## MgHfIr2 [Immm]
r²SCAN results
unit-cell parameter a: 4.489 Å
lattice parameter b: 4.489 Å
lattice parameter c: 6.344 Å
calculated density: 15.26 g/cm3
mean nearest-neighbour (NN) spacing: 2.748 Å
average nearest-neighbor distance around Mg (CN = 8): 2.748 Å

## Hg4ZnS4Se [R3m]
HSE06 results
calculated minimum direct band gap: 0.647 eV

## KAgO2 [C2/m]
MS-PBEl results
formation enthalpy: -0.67 eV per atom

## CdZn3SSe3 [P3m1]
r2SCAN+D4 results
formation enthalpy: -0.83 eV per atom

## ordered InAs0.5Sb0.5 [P-4m2]
PBEsol results
formation enthalpy: -0.11 eV per atom

## TlMnF6 [R-3], on the lattice of TlCoF6
PBEsol results
calculated energy band gap: 0.00 eV

## NaKHgTe [F-43m]
MS-B86bl results
conduction-band effective mass: 0.31 m₀

## Heusler ScPd2Sn [Fm-3m], +3% uniaxial strain along [001]
PBEsol results
ρ(300 K): 53.9 μΩ cm
observed: unstrained ScPd2Sn (Fm-3m): resistivity = 86.38 μΩ cm (polycrystal, 300 K, ac van der Pauw four-probe)